Crystal	Space group	Case	Functional	Remark	Result	expt.
HgPb4Pd	I422, no. 97	+1% [001] uniaxial strain	AM05	-	electronic DOS in a window of about ±0.2 eV centered on the Fermi energy 0.404 states/eV per atom; E_strained − E_unstrained 0.321 meV atom⁻¹; uniaxial normal stress (compression negative) 0.450 GPa	-
antimony sesquioxide (Sb2O3)	Pccn, no. 56	biaxial ε∥ = +3%, (001) plane	GGA-PBEsol	-	CBM effective mass 0.54 m_0	-
Ba2O6SnZr	P4/mmm, no. 123	+0.5% [100] uniaxial strain	r²SCAN	-	E_strained − E_unstrained 0.236 meV atom⁻¹; uniaxial normal stress (compression negative) 1.299 GPa	-
VIr3	Pm-3m	-	revPBE	-	atomic volume 14.2 Å³/atom	volume 13.83 Å³/atom (diffraction)
ordered GaAs0.75P0.25	P-43m, no. 215	-	GGA-PBE	-	atomic volume 23.0 Å³/atom	-
ordered Ti0.5Hf0.5GeSi	C2, no. 5	-	LDA	doubtful: it includes the strain energy of another functional's geometry	ΔEf -0.54 eV atom⁻¹	-
P4STi2	P-6m2, no. 187	-	LDA	doubtful: it includes the strain energy of another functional's geometry	ΔEf -0.13 eV atom⁻¹	-
B2PN	P-4m2	-	GGA-PBE	-	atomic volume 8.8 Å³/atom	-
Cs3Mn2O2F7	C2/c	-	PBE+U	-	largest local magnetic moment (spin contribution) 2.830 μB	-
LiZn	R-3m, no. 166	-	GGA-PBEsol	-	lattice parameter along the a axis 2.699 Å; lattice parameter c 13.62 Å; ρ 4.193 g cm⁻³; nearest-neighbor distance averaged over all atoms 2.699 Å; minimum distance from Zn to its nearest neighbors 2.699 Å; maximum distance from Zn to its first-shell neighbors 2.754 Å	-
Cu3Mg3P4	P-43m, no. 215	-	PET-OMAD-S (machine-learned potential)	-	ΔEf -0.19 eV atom⁻¹	-
Ba2F3H3Na2	P-4m2, no. 115	at 12 GPa	GGA-PBEsol	-	ΔV/V -16.49 %	-
FeLiO4Pd2	C2/m, no. 12	(010) in-plane biaxial strain of +3%, no out-of-plane cell relaxation	PET-OMat-S (machine-learned potential)	-	E_strained − E_unstrained 19.69 meV atom⁻¹; mean biaxial stress (tension positive) 8.552 GPa	-
Ir2FeSn	Fm-3m	-	r²SCAN	doubtful: it includes the strain energy of another functional's geometry	ΔEf -0.01 eV atom⁻¹	-
Be2Ti	Fd-3m, no. 227	at 9 GPa	r²SCAN	-	calculated bandgap 0.00 eV	Be2Ti (Fd-3m) at ambient pressure: band gap 0 eV (a metal, no gap)
Ge2N2O	Cmc21, no. 36	biaxial ε∥ = +1.6%, (001) plane	HSE06@PBE	-	calculated bandgap 4.11 eV	-
Se	Pmma	+2.4% biaxial strain in the (100) plane	GGA-PBEsol	-	atomic volume 22.2 Å³/atom	unstrained Se (P21/c): volume 29.25 Å³/atom (150 K, diffraction)
C3GePb4	P-4m2, no. 115	at 2 GPa	r²SCAN	-	ΔV/V -2.612 %	-
ordered HfGe0.5Si0.5O4	I-4m2, no. 119	-	GGA-PBEsol	-	CBM effective mass 0.54 m_0	-
CO6Si2	C222, no. 21	at 5 GPa	GGA-PBEsol	-	maximum distance from Si to its first-shell neighbors 1.604 Å; ΔV/V -2.983 %	-
FeNiTe2	P-3m1, no. 164	-	GGA-PBEsol	-	electronic DOS in a window of about ±0.2 eV centered on the Fermi energy 0.957 states/eV per atom; average electron speed at the Fermi level 3.010 10⁵ m/s	-
BiMn6Sn	P-6m2, no. 187	-	PET-OMat-S (machine-learned potential)	-	ΔEf 0.21 eV atom⁻¹	-
AgCl6K2Sb	Fm-3m, no. 225	-	PET-OMat-S (machine-learned potential)	-	atomic volume 30.6 Å³/atom	-
MgO3Zn2	Imm2, no. 44	-	MACE-MPA-0 (machine-learned potential)	-	relative energy vs. the C2 ordering with 56% heteroatomic pairs 1.033 meV atom⁻¹	-
AlGaOS5Sc2	Cm, no. 8	-	GGA-PBEsol	doubtful	hole eff. mass (directional harmonic avg.) 0.484 m_0	-
Ga2Ni3Sn2	Cm, no. 8	+1% [100] uniaxial strain	MACE-MPA-0 (machine-learned potential)	-	E_strained − E_unstrained 0.421 meV atom⁻¹; uniaxial normal stress (compression negative) 0.830 GPa	-
K5NaSe3	P-62m	-	r²SCAN	-	lattice parameter along the a axis 8.931 Å; lattice parameter c 4.742 Å; ρ 2.309 g cm⁻³; nearest-neighbor distance averaged over all atoms 3.074 Å	-
wurtzite AlN	P63mc	+1.6% uniaxial strain along [0001], other dimensions held	MEAM (force field)	without LO-TO splitting	highest optical phonon frequency at Γ 780 cm⁻¹	AlN (F-43m): highest zone-centre phonon 646 cm⁻¹ (film, infrared spectroscopic ellipsometry)
beta-MnO2	P42/mnm	-0.5% biaxial strain in the (001) plane	LDA	-	electronic DOS in a window of about ±0.2 eV centered on the Fermi energy 0.248 states/eV per atom; largest local magnetic moment (spin contribution) 2.576 μB	unstrained MnO2 (rutile, P42/mnm): ordered moment 2.34 μB (for Mn, neutron scattering)
ordered Cd0.2Hg0.8S	I-4m2, no. 119	-	PET-OMat-S (machine-learned potential)	-	atomic volume 26.8 Å³/atom	-
Co9TaTiW	P4mm, no. 99	-	SevenNet-0 (machine-learned potential)	-	c44 92.56 GPa; ν (Hill average) 0.366; longitudinal wave speed cL in a polycrystal 5.139 km s⁻¹; vt (polycrystal) 2.363 km s⁻¹; elastic-constant Debye temperature TD 348.4 K	-
Ho4Gd2Ni2Al	Immm	-	PBE+U	-	ΔEf -0.31 eV atom⁻¹	-